Calculated properties

O2SSeSr2 (space group Cc) (biaxial ε∥ = +2%, (001) plane) was studied in PBE+D4, where its strain energy per atom equals 5.064 meV/atom and its avg. in-plane stress (+ = tension) equals 1.812 GPa.

Within DFT-PBE, Mg2O6PY (space group Cc) is found to have a V/N of 11.6 A^3/atom.

Within DFT-PBEsol, EuHfLiO6W (space group F-43m) is found to have a computed band gap of 0.00 eV.

Within DFT-PBE, HfNbO4 (space group P-4m2) (biaxial ε∥ = -2%, (001) plane) is found to have a V/N of 10.7 A^3/atom.

ordered GaP0.5As0.5 (space group P3m1) was studied in DFT-PBEsol, where its min. optical phonon freq. at Γ (imag. as negative) equals 64.85 cm^-1.

BrHgI (space group P-4m2) was studied in GW (G0W0 from PBE), where its computed smallest direct gap equals 1.664 eV. In experiments on BrHgI (alloy, Cmc21), the band gap is 2.7 eV (approximate absorption edge from UV-vis diffuse reflectance).

MnSnTa2O8 (space group C2/m) (+2.4% biaxial strain in the (100) plane) was studied in B3LYP, where its largest local magnetic moment (spin contribution) equals 4.535 μ_B.

alpha-cristobalite-like carbon dioxide was studied in HSE06@PBE, where its computed smallest direct gap equals 9.234 eV.